DFT results

CoTa2O6 in P321 by r2SCAN+U shifted to the HSE06 gap -> refractive index in the long-wavelength limit 2.24, electronic part of the relative permittivity (εel) 5.03, 589 nm refractive index 2.32, birefringence in the long-wavelength limit 0.074, double refraction for 589 nm light 0.092, Vd 23
Ba8Sn2Sb in C2/m by r2SCAN meta-GGA -> shear modulus μ 9.9 GPa, Young's modulus of elasticity 24.8 GPa, lateral contraction ratio ν 0.25, theoretical density 4.61 g/cc, bulk modulus B 16.0 GPa, universal anisotropy 0.56
ZrAg2 in I4/mmm by r2SCAN meta-GGA -> heat of formation 0.0 eV/atom
hexagonal close-packed Eu by r2SCAN meta-GGA -> volume 43 Å^3/atom [observed: Eu (Im-3m): volume 48.86 Å³/atom (diffraction)]
NiMn2Te2 in Ibam by r2SCAN+rVV10 shifted to the HSE06 gap -> a-axis refractive index at 589 nm 4.70, RI at 589 nm (along b) 4.31, c-axis refractive index at 589 nm 4.26
Hf4Nb2Ga3C3 in C2/c by r2SCAN meta-GGA -> N(EF) with SOC 0.34 per eV per atom
LiBaRh2As2 in P-3m1 by r2SCAN meta-GGA -> width of the hyperbolic region 0.00 eV, average interband ε₂ between 800 and 2500 nm 15
Rh3InSnS2 in R-3m by r2SCAN meta-GGA -> imaginary part of the dielectric constant due to interband transitions at 0.5 eV 13, imaginary part of the dielectric constant due to interband transitions at 0.75 eV 27, imaginary part of the dielectric constant due to interband transitions at 1 eV 25, imaginary part of the dielectric constant due to interband transitions at 1.25 eV 33, imaginary part of the dielectric constant due to interband transitions at 1.5 eV 25, imaginary part of the dielectric constant due to interband transitions at 2 eV 18
Li2BaSb2 in I4/mmm by r2SCAN+rVV10 -> N(EF) with SOC 0.014 per eV per atom
Ba2InAlTe5 in Cmc21 by r2SCAN+rVV10 -> stiffness coefficient c11 73.8 GPa, stiffness coefficient c12 22.0 GPa, stiffness coefficient c13 25.5 GPa, stiffness coefficient c22 40.0 GPa, stiffness coefficient c23 22.4 GPa, stiffness coefficient c33 51.8 GPa
Ba5CrN5 in C2/m by r2SCAN+rVV10 -> shear modulus μ 18.0 GPa, Young's modulus of elasticity 46.6 GPa, lateral contraction ratio ν 0.29, theoretical density 5.00 g/cc, bulk modulus B 35.7 GPa, universal anisotropy 1.9
Y2Au4AlSi3 in P-4m2 by r2SCAN meta-GGA -> real part of the relative permittivity at 633 nm 7.0, Im(ε) at 633 nm 21